Within r2SCAN+D3(BJ), Bi<sub>Mo</sub> (site 3 of 3) in Mo<sub>3</sub>WS<sub>2</sub>Te<sub>6</sub> (Pm) (site fraction 1/6) is found to have an a of 6.359 Å, a b lattice parameter of 3.534 Å, a c-axis lattice parameter of 13.43 Å, a ⟨d<sub>NN</sub>⟩ (dopant site, 8-fold coordination) of 2.998 Å and a relative variation of the volume per atom of 4.867 %. The (1 0 0) face of Zn<sub>2</sub>CdSSe<sub>2</sub> (I-4m2) (8.0 Å thick film) was studied in DFT-PBEsol, where its electron affinity (EA) equals 4.0 eV. A film, in (100) orientation, of MnYSiN (~7 Å thick, indexed on the ordered crystal's axes, outermost Mn replaced by Co) was studied in DFT-HSE06, where its theoretical VBM–CBM gap equals 0.0 eV. The (110) surface of NbPd2 (I4/mmm) (9.4 Å film) was studied in LDA (VWN), where its DOS within ~0.2 eV of E<sub>F</sub> equals 0.817 states/eV per atom. Within DD-r2SCANH, NiCsF<sub>3</sub> (R3m) is found to have a theoretical largest gap near E<sub>F</sub> of 9.431 eV, a theoretical HOMO-LUMO gap of 9.431 eV and a largest single-site spin moment (m<sub>max</sub>) of 1.830 μB. As measured, NiCsF3 (P63/mmc) has an ordered moment of 2.26 μB (for Ni, neutron diffraction). Within BEEF-vdW, the (100) surface of Bi3Sb2Te2 (C2/m) (14.4 Å film) is found to have a theoretical VBM–CBM gap of 0.0 eV. Cl substituting for C in rock-salt NbC (Fm-3m) (1 in 16) was studied in DFT-r2SCAN, where its ΔE<sub>sub</sub> equals 1.3 eV. The (0 0 1) face of InRbPo (Cmcm) (13.8 Å thick film) was studied in PET-MAD-S 1.6 (machine-learned potential), where its E<sub>surf</sub> equals 0.4 J/m^2. Within DFT-HSE06, neutral Vac<sub>La</sub> in SnLaSe (P4/nmm) (relative to the pure elements, supercell of 24 atoms) (remark: doubtful: it includes the strain energy of another functional's geometry) is found to have a defect formation enthalpy ΔH<sub>f</sub> of 5.6 eV. Within MACE-MPA-0 (machine-learned potential), a neutral Ag vacancy in Ag3O (P-31m) (24-atom cell, O-rich) is found to have a defect formation enthalpy ΔH<sub>f</sub> of 0.7 eV. Hg<sub>3</sub>SSe<sub>2</sub> (Cmc2<sub>1</sub>) was studied in BLYP, where its formation energy per atom equals -0.3 eV/atom. The (001) surface of BaNiSi (Cmce) (15.0 Å film) was studied in r2SCAN+rVV10, where its theoretical VBM–CBM gap equals 0.0 eV.